Calculated properties

orthorhombic BaAg₂TiSe₄(0 0 1) surface (I222), 8.4 Å thick film by LDA → ionisation energy 5.61 eV
germanium(II) telluride, two-dimensional (2D) nanosheet by r2SCAN → ionisation energy 4.01 eV
hexagonal cadmium(II) telluride(11-20) surface, 13.8 Å thick film by r2SCAN → ionisation energy 5.61 eV [experiment: CdTe (F-43m): ionisation energy = 5.8 eV]
scheelite lanthanum orthoniobate(0 0 1) surface, 8.6 Å thick film by PBEsol → ionisation energy 6.88 eV
ZnSe, (110) film, about 10 Å thick, with O for the outermost Se by PBEsol → ionisation energy 5.29 eV
monoclinic lead metagermanate(0 0 1) surface (C2/m), 6.7 Å thick film by HSE06@PBE → ionisation energy 6.73 eV
InN (F-43m), (110) surface, 12.5 Å film by r2SCAN → ionisation energy 5.30 eV
orthorhombic ordered GeS₀.₅Se₀.₅ (Pmc2₁), two-dimensional (2D) nanosheet, 2-layer by r2SCAN (remark: doubtful) → ionisation energy 4.89 eV [experiment: GeS0.5Se0.5 (alloy, Pnma): ionisation energy = 5.6 eV (XPS)]
wolframite InTaO4 (P2/c), (001) surface, 5.2 Å film by r2SCAN → ionisation energy 7.18 eV
gallium monoarsenide(1 1 0) surface, 8.0 Å thick film by r2SCAN → ionisation energy 5.24 eV [experiment: ionisation energy = 5.5 eV (zinc blende, single crystal, (110) face, cleaved in UHV)]
Li4PH (I41/a), (001) surface, 12.1 Å film by MS2 → ionisation energy 3.46 eV
zinc-blende gallium mononitride(1 1 0) surface (F-43m), 11.1 Å thick film by PBE → ionisation energy 5.71 eV [experiment: GaN (P63mc): ionisation energy = 7.5 eV (p-type; sum of electron affinity and band gap)]
rhombohedral ordered AlSe₀.₅S₀.₅ (R3m), two-dimensional (2D) nanosheet, 3-layer by HSE03 (remark: doubtful) → ionisation energy 6.00 eV
rhombohedral diantimony triselenide (R-3m), two-dimensional (2D) nanosheet, layer number N = 1 by r2SCAN+rVV10 → ionisation energy 5.59 eV [experiment: Sb2Se3 (orthorhombic, Pbnm setting, Pnma): ionisation energy = 5.13 eV ((100) face, XPS valence band edge and secondary electron cut-off)]
tetragonal lithium indate(1 0 0) surface, 8.7 Å thick film by r2SCAN → ionisation energy 5.67 eV
monoclinic Sn₂PtS₄Se₂ (C2/m), two-dimensional (2D) nanosheet, 2-layer by optB88-vdW → ionisation energy 6.20 eV